DFT results

Li$_{5}$N$_{2}$ScTe (space group P4/mmm, #123) was studied in DFT-LDA, where its lowest zone-center optical phonon frequency (negative if imaginary) equals 108.3 cm^-1.
Within SevenNet-0 (machine-learned potential), SSeSn$_{2}$ (space group Pmm2, #25) is found to have a formation enthalpy of -0.42 eV per atom.
Within r²SCAN, CuO$_{2}$Zn (space group C2/m, #12) is found to have a DOS within ~0.2 eV of E$_{F}$ of 0.563 states/eV per atom.
CdZnS2 (space group R3m) (-1% biaxial strain in the (0001) plane) was studied in GGA-PBE, where its strain energy equals 1.750 meV atom⁻¹ and its direction-averaged in-plane stress σ$_{ip}$ (positive for tension) equals -1.113 GPa.
rutile MgF2 (space group P42/mnm) (+1.5% biaxial strain in the (001) plane) was studied in PET-MAD-S 1.6 (machine-learned potential), where its atomic volume equals 11.0 Å3/atom. In the lab, unstrained MgF2 (P42/mnm) shows a volume of 10.73 Å³/atom (diffraction).
Ni$_{2}$Se$_{2}$Tl (space group I4/mmm, #139) was studied in revTPSS, where its calculated band gap equals 0.00 eV. When it is measured, the band gap is 0 eV (metallic, no gap).
double perovskite Ba$_{2}$CaMoO$_{6}$ (+1.5% biaxial strain in the (001) plane) was studied in PET-OMat-S (machine-learned potential), where its atomic volume equals 15.6 Å3/atom. In experiments on unstrained Ba2CaMoO6 (Fm-3m), the volume is 14.71 Å³/atom (diffraction).
anatase TiO2 (space group I41/amd) was studied in GFN1-xTB (tight binding) (remark: doubtful), where its electron band mass equals 1.04 m₀. In the lab, it shows an electron mass of 1 m_e (anatase, approximate).
Within r²SCAN, O$_{2}$Sb (space group P4$_{2}$/mnm, #136) (on the lattice of BiO2) is found to have a DOS within ~0.2 eV of E$_{F}$ of 0.335 states/eV per atom.
Within MACE-MPA-0 (machine-learned potential), AlCoCuW (space group Pmm2, #25) (remark: doubtful: it relaxed to a cell whose proportions differ from the given one's by over 8%) is found to have an atomic volume of 13.0 Å3/atom.
Within GLLB-SC, GeFCl (space group P4/nmm) is found to have an electron band mass of 0.55 m₀.
Within GGA-PBEsol, AgCrS$_{2}$ (space group R3m, #160) (-1% biaxial strain in the (0001) plane) is found to have an atomic volume of 17.2 Å3/atom. Measurements on unstrained AgCrS2 (R3m) find a volume of 18.11 Å³/atom (diffraction).
Cd$_{3}$SeTe$_{2}$ (space group Imm2, #44) was studied in DFT-LDA, where its elastic Debye temperature θ$_{D}$ equals 167.9 K.
As$_{2}$GaIn$_{3}$P$_{2}$ (space group Cm, #8) (-1.6% biaxial strain in the (010) plane) was studied in MACE-MPA-0 (machine-learned potential), where its strain energy equals 4.938 meV atom⁻¹ and its direction-averaged in-plane stress σ$_{ip}$ (positive for tension) equals -1.883 GPa.
NZr (space group Fm$\bar{3}$m, #225) (at 9 GPa) was studied in GGA-PBEsol, where its elastic tensor component C$_{44}$ equals 130.8 GPa, its Poisson's ratio (Hill) equals 0.259, its longitudinal wave speed c$_{L}$ in a polycrystal equals 8.443 km/s, its transverse elastic wave velocity in the polycrystal equals 4.817 km/s and its elastic Debye temperature θ$_{D}$ equals 707.7 K. Experiment gives NZr (B1, Fm-3m) at ambient pressure a Debye temperature of 515 K (calorimetric, computed per mole of metal atoms only, low-temperature specific heat). Experiment gives NZr (Fm-3m) at ambient pressure a Poisson's ratio of 0.22 (sound velocity). Experiment gives NZr (rock salt, Fm-3m) at ambient pressure a C44 of 138 GPa.
N$_{2}$TiW (space group P3m1, #156) was studied in GGA-PBE, where its atomic volume equals 12.0 Å3/atom.
Within HSEsol, Hg$_{2}$Se$_{4}$Sn (space group I$\bar{4}$, #82) is found to have a calculated band gap of 0.85 eV.
Within r²SCAN, CaMn2Sb2 (space group P-3m1) is found to have a maximum spin magnetic moment on a single atom of 4.242 μ_B. Measurements on CaMn2Sb2 (P-3m1) find an ordered moment of 3.38 μB (for Mn, by neutron diffraction, on a powder, where another study found 2.8 μB).
Within r2SCAN+D3(BJ), zinc-blende AlP (space group F$\bar{4}$3m, #216) is found to have a Poisson's ratio (Hill) of 0.264, a Vickers hardness (empirical model) of 7.889 GPa, a longitudinal wave speed c$_{L}$ in a polycrystal of 8.277 km/s, a transverse elastic wave velocity in the polycrystal of 4.687 km/s and an elastic Debye temperature θ$_{D}$ of 569.5 K. In the lab, it shows a Vickers hardness of 9.4 GPa (zincblende) and a Debye temperature of 687 K (300 K).
CoNiPt$_{2}$ (space group I$\bar{4}$m2, #119) was studied in PET-OMat-S (machine-learned potential), where its compression modulus equals 186 GPa.
Within GGA-PBEsol, α-PbO2-type O$_{2}$Sn (space group Pbcn, #60) (+2% biaxial strain in the (010) plane, other dimensions held) is found to have a ⟨d$_{NN}$⟩ of 2.071 Å, a shortest O–X distance (X in the first shell) of 2.071 Å and a maximum first-shell bond length around oxygen of 2.130 Å.
Within r2SCAN+D3(BJ)-ATM, Al$_{3}$As$_{4}$Ga (space group Amm2, #38) (+1.5% uniaxial strain along [100]) is found to have a calculated band gap of 1.49 eV. Measurements on unstrained Ga0.25Al0.75As (alloy, F-43m) find a band gap of 2.0 eV (300 K, indirect, Schottky barrier photoresponse).
Within GGA-PBEsol, CsO$_{8}$P$_{2}$Sb (space group P$\bar{3}$, #147) is found to have a calculated band gap of 3.17 eV.
AuCuPtSn (space group F$\bar{4}$3m, #216) was studied in GGA-PBE, where its formation enthalpy equals -0.12 eV per atom.
Within GGA-PBE, GeHfMg$_{2}$O$_{6}$ (space group Cc, #9) is found to have a calculated E$_{g}$ (direct) of 3.189 eV.
Within PET-OMAD-S+D3(BJ) (machine-learned potential), As$_{2}$BiMg$_{3}$P (space group P$\bar{6}$m2, #187) is found to have an atomic volume of 28.2 Å3/atom.
Within GGA-PBEsol, GeSnTe$_{2}$ (space group Pm, #6) is found to have a lowest zone-center optical phonon frequency (negative if imaginary) of 40.15 cm^-1.
Within GGA-PBE, MgO$_{3}$Sn (space group R3m, #160) is found to have a mass density of 4.569 g/cm³, a ⟨d$_{NN}$⟩ of 2.011 Å, a length of lattice vector a of 5.714 Å, a length of lattice vector c of 7.365 Å and an average distance from the Sn site to its 3 nearest neighbors of 2.010 Å.
Within GGA-PBE, BGaP$_{2}$ (space group P3m1, #156) (-1% uniaxial strain along [0001]) is found to have a strain energy of 1.458 meV atom⁻¹ and a uniaxial tensile stress (negative in compression) of -2.882 GPa.
PtCoSi (space group F-43m) was studied in DFT-LDA (remark: doubtful: it includes the strain energy of another functional's geometry), where its formation enthalpy equals -0.53 eV per atom.
CuPt-ordered AlAs$_{2}$Ga (at 2 GPa) was studied in GFN1-xTB (tight binding), where its lowest zone-center optical phonon frequency (negative if imaginary) equals 38.63 cm^-1.
Within GGA-PBE, AlO$_{6}$Sn$_{2}$Ta (space group P4/mmm, #123) is found to have a length of lattice vector a of 3.963 Å, a length of lattice vector c of 7.865 Å, a mass density of 7.277 g/cm³ and a ⟨d$_{NN}$⟩ of 2.086 Å.